* magnesium metasilicate (MgSiO$_3$) (C2/m, no. 12): rigid-ion Morse (force field) volume 10.2 Å³ per atom; vs measured: MgSiO3 (Pbca): volume = 10.42 Å³/atom (diffraction)
* K$_2$Sn$_2$PSb (P3m1, no. 156): PBEsol elastic constant C33 37.70 GPa, elastic constant C44 15.51 GPa, Poisson's ratio (Hill average) 0.249, longitudinal speed of sound in a polycrystal 3.446 km/s, transverse speed of sound in a polycrystal 1.993 km/s, elastic Debye temperature 206.9 K
* ZnPbSn$_2$P$_3$Sb (P1, no. 1), biaxial ε$_∥$ = +0.5%, (100) plane: SOGGA11-X calculated smallest direct gap 2.545 eV
* KAgHfF$_6$ (P312, no. 149): PET-MAD-S 1.6 (machine-learned potential) lowest optical phonon at the zone centre (negative if imaginary) 29.67 cm⁻¹
* TaNb$_3$Rh$_4$In$_2$ (Amm2, no. 38): PET-OMat-S (machine-learned potential) transverse speed of sound in a polycrystal 1.773 km/s, elastic Debye temperature 231.0 K
* Ca4NSbTe (Cmcm): r2SCAN volume 26.1 Å³ per atom
* AuSi (Immm), on the lattice of CuSi: r2SCAN mean distance to the nearest neighbour 2.294 Å, mean distance from the Au site to its 11 nearest neighbours 2.671 Å
* Hf$_4$Ni$_4$AlGaSb$_2$ (I$\bar{4}$, no. 82): HISS bulk modulus 148 GPa
* Ir2AuZn4 (Cmmm): WC density of states within about 0.2 eV of the Fermi level 0.272 states/eV per atom
* lanthanum nitride (LaN) (P6$_3$/mmc, no. 194), same cell size and shape as YN: r2SCAN density of states within about 0.2 eV of the Fermi level 0.199 states/eV per atom, mean Fermi velocity 3.596 10⁵ m/s
* ZnSnSb2 (I-42d), +3.6% biaxial strain in the (001) plane, other dimensions held: PET-OMAD-S (machine-learned potential) lowest optical phonon at the zone centre (negative if imaginary) 47.45 cm⁻¹
* KLiSe (P$\bar{6}$m2, no. 187), same cell size and shape as KLiS: QSGW calculated band gap 4.69 eV
* Y$_2$HfN$_3$ (C2/m, no. 12): SCAN+rVV10 volume 13.2 Å³ per atom
* Ca4NAsTe (Cmcm): PBEsol (remark: doubtful) static dielectric constant 28.0
* antifluorite sodium selenide: PBEsol mean lattice thermal conductivity at 300 K 4.556 W/(m K), mean lattice thermal conductivity at 300 K with a single isotope of each element 4.607 W/(m K)
* Bi2O2Se (I4/mmm), +3.6% shear strain between [100] and [001]: PET-OMat-S (machine-learned potential) mean lattice thermal conductivity at 300 K 1.616 W/(m K), lattice thermal conductivity across the c axis at 300 K 1.985 W/(m K), lattice thermal conductivity along the c axis at 300 K 0.877 W/(m K), mean lattice thermal conductivity at 300 K with a single isotope of each element 1.621 W/(m K); vs measured: unstrained Bi2O2Se (I4/mmm): thermal conductivity = 1 W/(m K) (polycrystal, 295 K, measured total); unstrained Bi2O2Se (I4/mmm): thermal conductivity = 1.74 W/(m K) (single crystal, in the basal plane, 300 K, frequency-domain thermoreflectance), thermal conductivity = 0.92 W/(m K) (single crystal, along c, 300 K, frequency-domain thermoreflectance)
* SbInSe$_2$ (R3m, no. 160), same cell size and shape as AlInSe$_2$: BEEF-vdW density of states within about 0.2 eV of the Fermi level 0.189 states/eV per atom, mean Fermi velocity 6.709 10⁵ m/s
* TiAuIn (F$\bar{4}$3m, no. 216): mTASK electron effective mass 0.78 electron masses
* Al$_2$PAs (R$\bar{3}$m, no. 166): PBEsol volume 17.0 Å³ per atom
* SrBrCl (F-43m): SCAN0 calculated band gap 6.94 eV
* TiCu$_2$Zn (F$\bar{4}$3m, no. 216): LDA density of states within about 0.2 eV of the Fermi level 0.431 states/eV per atom, mean Fermi velocity 3.855 10⁵ m/s
* Sn$_2$GeC$_5$ (P3m1, no. 156): HISS (remark: doubtful) calculated band gap 0.43 eV
* RbVCl6 (F-43m): HSE06 density 2.261 g/cm³, mean distance to the nearest neighbour 2.414 Å, lattice constant a 10.08 Å, mean distance from the Rb site to its 12 nearest neighbours 3.576 Å
* L12 Pt3Pb (Pm-3m): PBEsol volume 16.8 Å³ per atom; vs measured: volume = 16.71 Å³/atom (diffraction)
* Ta$_4$MoW$_5$ (P4/mmm, no. 123): PBEsol formation energy -0.10 eV per atom
* Ga$_2$AlBSb$_4$ (P3m1, no. 156), biaxial ε$_∥$ = +1%, (0001) plane: PBEsol density of states within about 0.2 eV of the Fermi level 0.056 states/eV per atom, energy relative to the unstrained cell 2.071 meV/atom, mean in-plane stress, positive in tension 1.244 GPa
* TiReSn$_2$S$_8$ (C2/m, no. 12): PET-MAD-S 1.6 (machine-learned potential) formation energy -0.71 eV per atom
* Au$_3$CuAg$_2$ (C2/m, no. 12), uniaxial [010] strain of +3%, laterally clamped: rev-vdW-DF2 calculated band gap 0.00 eV
* CsZnAs (P4/nmm, no. 129): optB88-vdW volume 28.7 Å³ per atom
* MgZnCdSe$_2$Te (Cm, no. 8): HSE06 highest zone-centre vibration of the computed cell 311.5 cm⁻¹, energy of mixing from MgZn2Se2Te and MgCd2Se2Te in the P3m1 structure 0.778 meV/atom
* Mg$_2$Ga$_2$S$_2$Se$_3$ (P$\bar{3}$m1, no. 164): LDA volume 21.3 Å³ per atom
* strontium hexafluoroplumbate (SrPbF$_6$) (R$\bar{3}$, no. 148): SG4 electron effective mass 1.05 electron masses